In experiments on unstrained Li2CdSnS4 (Pmn21), the volume is 22.48 Å³/atom (296 K, diffraction). wurtz-stannite Li₂CdSnS₄ ((010) in-plane biaxial strain of +3%) was studied in SevenNet-0 (machine-learned potential), where its average volume per atom equals 24.3 Å³/atom.
Within GGA-PBEsol, AgMnF₄ (space group P4̄3m) is found to have a mass density of 3.788 g/cm3, an average nearest-neighbour interatomic distance of 1.914 Å, a lattice parameter a of 4.713 Å and a mean bond length between the Ag site and its 4 nearest neighbours of 2.231 Å.
An atomically thin sheet of ZrSeTe (uniaxial strain of -1% in the sheet plane, transverse to the shortest primitive vector) was studied in PET-MAD-S 1.6 (machine-learned potential), where its energy relative to the unstrained structure equals 0.764 meV atom⁻¹ and its σ_2D (uniaxial, tensile positive) equals -0.567 N/m.
Sc5In2GaN8 (space group Cm) (-0.75% uniaxial strain along [100]) was studied in LAK, where its orientationally averaged effective hole mass (harmonic average) equals 0.870 mₑ.
MnFePd₃Ni₃ (space group Amm2) (uniaxial [010] strain of +0.75%) was studied in GGA-PBE, where its longest Mn bond length in the first coordination shell equals 2.723 Å and its strain averaged over the two transverse directions equals -0.266 %.
TaWC₂ (space group Pmm2) was studied in GGA-PBEsol, where its E_form equals -0.22 eV per atom.
CoPt3Al6 (space group P3m1) (+2.4% biaxial strain in the (0001) plane) was studied in GGA-PBE, where its average volume per atom equals 16.2 Å³/atom.
SiSn (space group P63mc) was studied in LDA, where its average volume per atom equals 25.9 Å³/atom.